Computed values

WC gives fcc Cu (remark: doubtful) a bulk modulus K of 176 GPa. In experiments on it, the bulk modulus is 140 GPa (293 K, soft).
WC predicts that rutile MgF2 (space group P42/mnm) (-1.5% uniaxial strain along [100]) (remark: without LO-TO splitting) has a highest phonon wavenumber at q = 0 (without LO–TO splitting) of 506 cm^-1. In experiments on unstrained MgF2 (P42/mnm), the highest zone-centre phonon is 515 cm⁻¹ (polarized Raman scattering at room temperature).
PET-OMAD-S+D3(BJ) (machine-learned potential) predicts that WSeS (space group Cm) (+2% biaxial strain in the (001) plane) has a volume of 18.2 Å3/atom.
LDA+U gives Na2O (space group Pn-3m) (remark: without LO-TO splitting) a highest phonon wavenumber at q = 0 (without LO–TO splitting) of 460 cm^-1.